{"formula": "CuAuPd₃", "sg": "C2/c, monoclinic", "xc": "SevenNet-0 (machine-learned potential)", "volume [Å³/atom]": 15}
{"formula": "In3S4", "sg": "P-1", "case": "neutral S vacancy (4-fold site), 35-atom cell", "xc": "DFT (r2SCAN)", "mean outward shift of the defect site's first shell of neighbours [Å]": -0.385, "largest shift of a host atom [Å]": 1.026}
{"formula": "Co₂RhIrZr₄", "sg": "Amm2, orthorhombic", "xc": "DFT-PBEsol", "density of states within about 0.4 eV of the Fermi level [states/eV per atom]": 0.642, "shear modulus (Hill average) [GPa]": 54.10, "Young's modulus (Hill average) [GPa]": 147.0, "highest zone-centre vibration of the computed cell [cm⁻¹]": 237.4, "energy of mixing from Zr2IrCo and Zr2RhCo in the Cmcm structure [meV/atom]": -0.315, "Poisson's ratio (Hill average)": 0.359}
{"formula": "Zr3NbC2N2", "sg": "P-6m2", "xc": "PET-OMat-S (machine-learned potential)", "lowest optical phonon at the zone centre (negative if imaginary) [cm⁻¹]": 112.3}
{"formula": "KCs₃Cl₄", "sg": "Cmmm, orthorhombic", "case": "Va(K)× center, 32-atom cell", "xc": "DFT-PBEsol", "net spin moment of the cell [μB]": 0.951, "largest spin moment on one atom [μB]": 0.103}
{"formula": "CoCrTi₂", "sg": "Fm3̄m, cubic", "case": "(110) slab, 4.2 Å film", "xc": "vdW-DF-C09", "work function [eV]": 3.9}
{"formula": "InAl3As2Sb2", "sg": "Cmm2", "xc": "DFT-PBEsol", "energy of formation [eV/atom]": -0.2}
{"formula": "SnInAg", "sg": "F4̄3m, cubic", "case": "(110) slab, 11.7 Å film", "xc": "DFT-PBEsol", "density of states within about 0.2 eV of the Fermi level [states/eV per atom]": 0.484}
{"formula": "chalcopyrite zinc germanium arsenide", "case": "Te(Zn) center, 1 in 8", "xc": "hybrid DFT (HSE06)", "theoretical widest gap near the Fermi level [eV]": 0.552, "theoretical gap between filled and empty levels [eV]": 0.552, "measured": "undoped ZnGeAs2 (chalcopyrite, I-42d): band gap 1.15 eV (300 K)"}
{"formula": "SnPb₅S₅Te", "sg": "P3m1, trigonal", "xc": "rVV10", "density of states within about 0.4 eV of the Fermi level [states/eV per atom]": 0.052}
{"formula": "CdPb₂S₂Se", "sg": "I4/mmm, tetragonal", "case": "P(S) center, 25% P", "xc": "hybrid DFT (HSE06)", "theoretical gap between filled and empty levels [eV]": 0.000}
{"formula": "WMoTe4", "sg": "Cmm2", "case": "sheet, 3 layers", "xc": "rev-vdW-DF2", "electron affinity [eV]": 3.8}
{"formula": "scheelite-type zirconium silicate", "case": "Ga(Si) center, 1 in 10", "xc": "hybrid DFT (HSE06)", "theoretical widest gap near the Fermi level [eV]": 5.610, "theoretical gap between filled and empty levels [eV]": 0.090, "net spin moment of the cell [μB]": 1, "largest spin moment on one atom [μB]": 0.105, "measured": "undoped ZrSiO4 (I41/amd): band gap 7.1 eV (estimate from synchrotron-excited luminescence spectra)"}
{"formula": "Pd5Se8", "sg": "I-4m2", "case": "neutral Pd vacancy (6-fold site), 26-atom cell, Pd-rich", "xc": "MACE-MPA-0 (machine-learned potential)", "defect formation energy [eV]": 2.1}
{"formula": "Ag₂Au₇", "sg": "P3̄1m, trigonal", "case": "(101̄0) slab, 8.6 Å film", "xc": "hybrid DFT (HSE06)", "theoretical band gap [eV]": 0.0}
{"formula": "MgCrGaS4", "sg": "Imma", "case": "Sb substituting for S (next to 1 Cr, 2 Ga and 1 Mg), 1 in 16", "xc": "hybrid DFT (HSE06)", "theoretical gap between filled and empty levels [eV]": 0.000, "net spin moment of the cell [μB]": 11, "largest spin moment on one atom [μB]": 3.114}
{"formula": "SrZn11", "sg": "I41/amd", "case": "Ga substituting for Zn (site 3 of 3), 1 in 22", "xc": "DFT (r2SCAN)", "lattice constant a [Å]": 10.61, "lattice constant c [Å]": 6.819, "mean distance from the doped site to its 10 nearest neighbours [Å]": 2.734, "change in volume per atom [%]": 0.452}
{"formula": "GaNiPdSc", "sg": "F4̄3m, cubic", "case": "Ni(Pd)× center, 32-atom cell, from the pure elements", "xc": "DFT (r2SCAN)", "defect formation energy [eV]": 0.6}
{"formula": "Cu₅Pt₂", "sg": "C2/c, monoclinic", "case": "(001) slab, 10.2 Å film", "xc": "hybrid DFT (HSE06)", "remark": "doubtful", "density of states within about 0.2 eV of the Fermi level [states/eV per atom]": 0.245}
{"formula": "Ru₄Cs₂As₃P", "sg": "Amm2, orthorhombic", "xc": "DFT (r2SCAN)", "mean distance from P to its 4 nearest neighbours [Å]": 2.274}
{"formula": "dizirconium carbide (Zr₂C)", "case": "thin film exposing the (001) face, about 9 Å thick, with Hf for the outermost Zr", "xc": "DFT-PBEsol", "work function [eV]": 3.7}
{"formula": "LaCa₂N₂", "sg": "R3̄m, rhombohedral", "xc": "r2SCAN+SOC", "density of states within about 0.2 eV of the Fermi level [states/eV per atom]": 0.159}
{"formula": "SnZnMnSe₄", "sg": "Imma, orthorhombic", "case": "Cu(Zn) center, 1 in 4", "xc": "hybrid DFT (HSE06)", "net spin moment of the cell [μB]": 18.5, "largest spin moment on one atom [μB]": 4.493}
{"formula": "HfPtSi2", "sg": "Pmn21", "case": "(010) surface, 11.4 Å film", "xc": "r2SCAN+rVV10", "remark": "doubtful: it includes the strain energy of another functional's geometry", "surface energy [J/m2]": 2.1}
{"formula": "W3VS4Se4", "sg": "P3m1", "case": "neutral S vacancy (site 2 of 4), 36-atom cell", "xc": "HSE12", "net spin moment of the cell [μB]": 1, "largest spin moment on one atom [μB]": 0.298}
{"formula": "SnSiGe₂", "sg": "Pmc2₁, orthorhombic", "case": "(010) slab, 14.2 Å film, hydrogen-capped", "xc": "vdW-DF2", "ionization energy [eV]": 4.5}
{"formula": "Sn₃Ge₄", "sg": "P1̄, triclinic", "xc": "hybrid DFT (HSE06)", "density of states within about 0.4 eV of the Fermi level [states/eV per atom]": 0.034}
{"formula": "NiMn₂Cr", "sg": "Fm3̄m, cubic", "xc": "DFT (r2SCAN)", "remark": "doubtful: the run may have ended in a false, metastable or unconverged electronic or spin state", "net moment [μB/atom]": 3.0}
{"formula": "AlPtSc", "sg": "Pnma, orthorhombic", "case": "(001) slab, 7.5 Å film", "xc": "DFT (r2SCAN)", "density of states within about 0.2 eV of the Fermi level [states/eV per atom]": 0.557}
{"formula": "Ta₂TiSe₄", "sg": "C2/m, monoclinic", "xc": "DFT-PBEsol", "density of states within about 0.2 eV of the Fermi level [states/eV per atom]": 0.538, "spin polarisation near the Fermi level [%]": 13.80, "shear modulus (Hill average) [GPa]": 56.08, "Young's modulus (Hill average) [GPa]": 141.1, "largest spin moment on one atom [μB]": 0.755, "Poisson's ratio (Hill average)": 0.258}
{"formula": "Mo₂W₅Ta", "sg": "Pbam, orthorhombic", "case": "Va(W)× center (site 3 of 3), 32-atom cell", "xc": "hybrid DFT (HSE06)", "density of states within about 0.4 eV of the Fermi level [states/eV per atom]": 0.395}
{"formula": "Ru₂SrSiP", "sg": "I4mm, tetragonal", "case": "Mn(Ru) center, 1 in 10", "xc": "DFT-PBEsol", "lattice constant a [Å]": 4.108, "lattice constant c [Å]": 10.20, "mean distance from the doped site to its 4 nearest neighbours [Å]": 2.308, "change in volume per atom [%]": -0.431}